First-principles data

Q: What does PET-MAD-S 1.6 (machine-learned potential) give for a (010)-oriented surface of CaZnF4 in Cmmm (10.6 Å film)?
A: The surface energy per unit area is 0.59 J/m^2.

Q: What does PBE+U give for a (110)-oriented surface of tetragonal zircon BVO (7.8 Å film)?
A: The surface energy per unit area is 0.53 J/m^2.

Q: What does DFT (PBEsol) give for a (111)-oriented surface of rhodium metal (8.7 Å film)?
A: The average nearest-neighbor distance is 2.644 Å, the slab thickness d between the centres of the outermost atoms is 6.444 Å and the shortest interatomic contact is 2.644 Å.

Task: estimate the DFT (PBEsol) result for CoAgAl2 in P4/mmm.
Answer: a-axis length 2.855 Å, c 6.684 Å, ρ 6.731 g/cm^3, average nearest-neighbor distance 2.540 Å and shortest interatomic contact 2.451 Å

Q: What does DFT (PBEsol) give for Fe at a substitutional site (FeMo) in molybdenum (1 in 32)?
A: The a-axis length is 3.123 Å, the average nearest-neighbor distance at the 8-coordinate dopant site is 2.701 Å and the relative change in volume per atom is -0.717 %.

Q: What does DFT (PBEsol) give for Sn substituting for Al in RuAl in R-3m (under -1.5% of biaxial strain in the (111) plane, 1 in 16)?
A: The near-Fermi-level density of states (DOS, window half-width ≈ 0.4 eV) is 0.689 states/eV per atom.

Task: estimate the r2SCAN+D3(BJ) result for a 2D form of BiSb3Se4Te2 in Pm (1 layer).
Answer: cleaving energy 0.32 J/m^2

Task: estimate the DFT (PBE) result for a (110)-oriented surface of NaGe2N3 in Cmc21 (15.1 Å film).
Answer: surface energy per unit area 1.03 J/m^2

Q: What does DFT (PBEsol) give for the (001) surface of IrO2 in P42/mnm (4.7 Å film)?
A: The average nearest-neighbor distance is 1.905 Å, the slab thickness d between the centres of the outermost atoms is 3.099 Å and the shortest interatomic contact is 1.879 Å.

Task: estimate the DFT (PBEsol) result for a (001)-oriented surface of titanium nitride (12.6 Å film).
Answer: average nearest-neighbor distance 2.055 Å, slab thickness d between the centres of the outermost atoms 10.61 Å and shortest interatomic contact 1.965 Å

Task: estimate the MS2 result for Al at the Si position (AlSi) in MoSiAs in P4/nmm (1 in 8).
Answer: near-Fermi-level density of states (DOS, window half-width ≈ 0.4 eV) 0.504 states/eV per atom

Task: estimate the HSE06@PBE result for a sheet of Sb2S3 in C2/m (1 layer).
Answer: VBM depth below vacuum 6.49 eV

Q: What does HSEsol give for a sheet of GeCr2SiTe6 in R3 (1 layer)?
A: The largest single-site spin moment (m_max) is 3.299 Bohr magnetons.

Q: What does DFT (PBE) give for the (001) surface of TiNiGe in Pnma (10.6 Å film)?
A: The WF is 3.89 eV.

Task: estimate the CHGNet 0.3.0 (machine-learned potential) result for HfWO4 in Cmmm.
Answer: frequency of the lowest Γ-point optical mode (negative values denote imaginary frequencies) -386.5 cm-1

Q: What does DFT (PBE) give for a neutral Se vacancy (next to 1 Mo and 2 W) in WMoSe4 in Pmma (24-atom cell)?
A: The calculated maximum gap around the Fermi energy is 0.482 eV and the calculated highest occupied to lowest unoccupied eigenvalue gap is 0.482 eV.
When Mo0.5W0.5Se2 (monolayer, P63/mmc) is measured, the optical gap is 1.65 eV (monolayer, 12 K, photoluminescence).